Calculated properties

DFT-PBEsol run on Ga₂InAlO₆ [P3̄m1], (101̄0)-plane biaxial strain: -1.5% (remark: doubtful) finished: hole effective mass mh* harmonically averaged over directions = 1.784 m₀
MACE-MPA-0 (machine-learned potential) run on chalcopyrite cadmium tin phosphide [I4̄2d] (remark: without LO-TO splitting) finished: highest-frequency Γ mode without LO–TO splitting = 314 cm^-1
PET-MAD-S 1.6 (machine-learned potential) run on GeSiC2 [P3m1] finished: V/N = 11.1 Å³/atom
MACE-MPA-0 (machine-learned potential) run on In₄P₃Cl₃ [Cm] (remark: without LO-TO splitting) finished: highest-frequency Γ mode without LO–TO splitting = 445 cm^-1
DFT (r2SCAN) run on Zr₂Nb₄C₃ [C2/m] finished: V/N = 15.0 Å³/atom
r2SCAN+D3(BJ) run on 3R-gallium selenide finished: ΔEf = -0.68 eV atom⁻¹; vs experimental value: GaSe (P-6m2): formation enthalpy -159 kJ/mol (298 K)
DFT (r2SCAN) run on Ga₂SSeTe, sheet finished: density of electronic states g(E) within roughly 0.2 eV on either side of the Fermi level = 0.229 states/eV per atom
PET-OMat-S (machine-learned potential) run on AlAg₅La₂ [R3̄m] finished: lowest zone-center optical phonon frequency (negative if imaginary) = 13.69 cm^-1